{"compound": "orthorhombic Sc3Hf2TaCo6", "space_group": "Cmmm, #65", "system": "in the unit cell of Sc3Hf2TaIr6", "method": "GGA-PBEsol", "K_0 [GPa]": 83}
{"compound": "MgHfCo2", "space_group": "Fm-3m", "method": "PBEsol+DMFT", "maximum dynamically screened moment of a d shell in the paramagnetic state [μB]": 0.104, "largest instantaneous d-electron local moment [μB]": 1.370, "quasiparticle mass enhancement": 1.316}
{"compound": "orthorhombic Mg2AuInS4", "space_group": "Fmm2, #42", "method": "PET-OMAD-S (machine-learned potential)", "cell volume per atom [A^3/atom]": 22.9}
{"compound": "tetragonal Ti6RuRh", "space_group": "I4/mmm, #139", "method": "r2SCAN+SOC", "computed energy gap [eV]": 0.00}
{"compound": "tetragonal NpCuPO", "space_group": "P4/nmm, #129", "system": "+2.4% axial strain in the [001] direction", "method": "GGA-PBEsol", "lattice constant a [Å]": 3.685, "cell length c [Å]": 8.258, "density [g/cm^3]": 10.29, "nearest-neighbor distance averaged over all atoms [Å]": 2.312, "shortest O–neighbor distance in the first coordination shell [Å]": 2.271, "longest O–neighbour distance in the first coordination sphere [Å]": 2.271, "observed": "unstrained NpCuPO (P4/nmm): a = 3.773 Å (single crystal, 100 K, single-crystal X-ray diffraction)"}
{"compound": "InScBrI3", "space_group": "P1", "method": "r2SCAN+rVV10", "cell volume per atom [A^3/atom]": 39.2}
{"compound": "hexagonal CaMgGe", "space_group": "P-62m, #189", "system": "+0.8% axial strain in the [0001] direction", "method": "HSE", "computed smallest direct gap [eV]": 0.296, "median photon energy of the optical transitions [eV]": 2.600}
{"compound": "SnSSe", "space_group": "P63mc", "system": "+2% biaxial strain in the (0001) plane", "method": "HSE", "computed smallest direct gap [eV]": 1.673}
{"compound": "tetragonal Rh4Ir2In2BC", "space_group": "I4/mmm, #139", "method": "GGA-PBEsol", "density of states within about 0.2 eV of the Fermi energy [states/eV per atom]": 0.508, "Voigt–Reuss–Hill shear modulus [GPa]": 92.43, "modulus of elasticity (Hill average) [GPa]": 246.0, "C11 [GPa]": 334.4, "C12 [GPa]": 217.7, "C13 [GPa]": 153.8}
{"compound": "tetragonal AgScSiSe4", "space_group": "I-4, #82", "method": "GGA-PBEsol", "K_0 [GPa]": 33}
{"compound": "RbK4CuAs2", "space_group": "R-3m", "method": "r²SCAN", "enthalpy of formation [eV atom⁻¹]": -0.46}
{"compound": "tetragonal RhPt2Cu4Ni", "space_group": "I4/mmm, #139", "system": "-1.5% equibiaxial strain in (001)", "method": "r²SCAN", "cell volume per atom [A^3/atom]": 12.6}
{"compound": "NiTaNb2W4", "space_group": "C2/m", "system": "-3% biaxial strain in the (001) plane, other dimensions held", "method": "GGA-PBEsol", "density of states within about 0.2 eV of the Fermi energy [states/eV per atom]": 0.736, "E_strained − E_unstrained [meV/atom]": 55.14, "half-trace of the in-plane stress tensor (compression negative) [GPa]": -20.01}
{"compound": "Na2Bi2O2SSe", "space_group": "Cmm2", "system": "Cmm2 order", "method": "HSE", "computed energy gap [eV]": 1.82}
{"compound": "orthorhombic C5H3I2N", "space_group": "Fmm2, #42", "method": "rVV10", "electron effective mass [m₀]": 0.85}
{"compound": "Nb2MoSe4Te2", "space_group": "P3m1", "system": "-0.5% uniaxial strain along [1-100]", "method": "r2SCAN+rVV10", "lattice constant a [Å]": 3.476, "cell length c [Å]": 20.65, "density [g/cm^3]": 6.533, "nearest-neighbor distance averaged over all atoms [Å]": 2.639, "shortest Mo–neighbor distance in the first coordination shell [Å]": 2.711, "longest Mo–neighbour distance in the first coordination sphere [Å]": 2.716}
{"compound": "VCl3", "system": "two-dimensional crystal", "method": "r²SCAN", "valence band maximum below the vacuum level [eV]": 6.63}
{"compound": "cubic Sr2ScAuO6", "space_group": "Fm-3m, #225", "method": "GGA-PBEsol", "cell volume per atom [A^3/atom]": 12.7}
{"compound": "Ti4C2PSe", "space_group": "P-6m2", "method": "HSE", "computed energy gap [eV]": 0.00}
{"compound": "ZnCuAg3", "space_group": "Cm", "method": "r²SCAN", "density of states within about 0.4 eV of the Fermi energy [states/eV per atom]": 0.261}
{"compound": "tetragonal U2Ni2In", "space_group": "P4/mbm, #127", "system": "ε_biax = +2.4% in the (001) plane, all other strains zero", "method": "GGA-PBEsol", "nearest-neighbor distance averaged over all atoms [Å]": 2.795, "shortest U–neighbor distance in the first coordination shell [Å]": 2.744, "longest U–neighbour distance in the first coordination sphere [Å]": 2.810}
{"compound": "tetragonal Rb3NbO4", "space_group": "I-42m, #121", "method": "DD-r2SCANH", "computed energy gap [eV]": 6.74}
{"compound": "VFe2C", "space_group": "Pna21", "system": "-1.5% uniaxial strain along [100]", "method": "GGA-PBEsol", "cell volume per atom [A^3/atom]": 9.2}
{"compound": "cubic Cs2KVBr6", "space_group": "Fm-3m, #225", "system": "ferromagnetically ordered", "method": "WC", "remark": "doubtful: the average over energy may be far from the value at the Fermi level itself, and can even change the other way", "density of states within about 0.4 eV of the Fermi energy [states/eV per atom]": 0.412}